| Formula | Symmetry | Case | Functional | Remark | Result | experiment |
|---|---|---|---|---|---|---|
| AlCoRhTi | P4mm, #99 | neutral Al-site vacancy, 32-atom host supercell | SCAN | - | density of states within about 0.4 eV of the Fermi level 0.512 states/eV per atom | - |
| BiBr6Sb | R3, #146 | - | optB88-vdW | without LO-TO splitting | top optical phonon 173 cm⁻¹ | - |
| C54 TiSi2 | Fddd | (010) surface, 8.2 Å film | PBEsol | - | mean distance to the nearest neighbour 2.493 Å; distance between the film's outermost nuclei 7.083 Å; shortest distance between two atoms 2.482 Å | - |
| Ag5AuPt6 | I4/mmm, #139 | - | PET-OMat-S (machine-learned potential) | - | bulk modulus 144 GPa | - |
| (100)-oriented CaLi2 surface | I4/mmm, #139 | film thickness 5.7 Å | PBEsol | - | work function 2.94 eV | - |
| ordered Hf0.5Ti0.5Si2 | Amm2, #38 | Hf-site Ta, 1 out of 9 | PET-OMat-S (machine-learned potential) | - | substitution energy 0.70 eV | - |
| As6In7Sb | I-4m2, #119 | neutral In-site vacancy (site 4 of 4), vs. pure elements, 28 atoms/cell | PBEsol | - | defect formation energy 2.29 eV | - |
| NiAs-type CrTe | P63/mmc | (11-20) surface, 8.1 Å film | LDA | doubtful: it includes the strain energy of another functional's geometry | surface energy 0.82 J/m² | - |
| Ge2PbSi | P-4m2, #115 | Si-site Bi, 1 out of 8 | PBEsol | - | density of states within about 0.4 eV of the Fermi level 0.176 states/eV per atom | - |
| (110)-oriented magnesia surface | Fm-3m, #225 | film thickness 10.5 Å | HSE06@PBE | - | ionization potential 6.00 eV | MgO (Fm-3m): ionisation energy = 6.7 eV (MIES) |
| GeSSe3Sn | Pm, #6 | 2D form, 1L | rev-vdW-DF2 | doubtful | electron affinity 5.69 eV | - |
| (110)-oriented zinc telluride surface | F-43m, #216 | film thickness 6.5 Å | HSE06 | - | electron affinity 3.34 eV | ZnTe (F-43m): electron affinity = 3.5 eV (300 K) |
| 2H-tungsten diselenide | - | neutral W-site vacancy, biaxially strained by +0.5% in the (0001) plane, cell of 24 atoms | LDA | doubtful: the moment doesn't fit the electron count, so bands are partly filled on this k-mesh | net spin moment of the cell 0.653 μB; largest spin moment on one atom 0.117 μB | - |
| PdSe2 | Pa-3 | (100) surface, 6.2 Å film | PBE | - | work function 4.99 eV | PdSe2 (puckered pentagonal layered, Pbca): work function = 4.88 eV (film, 20 layers, Kelvin probe force microscopy) |
| lead(II) selenide | Cmcm, #63 | 2D form, 3-layer-thick film | PBE | - | ionization potential 4.41 eV | - |
| (11-20)-oriented B2NP surface | R3m, #160 | film thickness 7.3 Å | revPBE | doubtful: it includes the strain energy of another functional's geometry | surface energy 0.42 J/m² | - |
| ordered MoS1.5Se0.5 | Pm, #6 | neutral S-site vacancy (site 1 of 3), vs. pure elements, 36 atoms/cell | r2SCAN+D3(BJ)-ATM | - | defect formation energy 3.35 eV | - |
| (110)-oriented rock-salt lithium chloride surface | - | film thickness 10.7 Å | r²SCAN | - | ionization potential 7.04 eV | - |
| Ga4S2SeTe | - | neutral Te on the Se site in a sheet, 32-atom host supercell | r²SCAN | - | height between the outermost atoms 4.864 Å; mean outward shift of the defect site's first shell of neighbours 0.051 Å; largest shift of a host atom 0.071 Å | - |
| TiMo3N4 | P-6m2 | S substituting for N (next to 3 Mo and 3 Ti), 6.25% S | r²SCAN | - | density of states within about 0.4 eV of the Fermi level 0.365 states/eV per atom | - |
| (100)-oriented S2Se3TeZn6 surface | C2, #5 | film thickness 6.0 Å | PBEsol | - | ionization potential 5.41 eV | - |
| Al3Rh | Pm-3m, #221 | neutral Al-site vacancy, aluminum-rich, 32 atoms/cell | PET-OMAD-S (machine-learned potential) | - | defect formation energy 0.52 eV | - |
| arsenic selenide | C2/m, #12 | neutral Se-site vacancy (site 2 of 3), arsenic-rich, 30 atoms/cell | PBE+D3(BJ) | - | defect formation energy 1.17 eV | - |
| AsCa4I2P | C2/m, #12 | - | PBE | - | volume 30.8 Å³ per atom | - |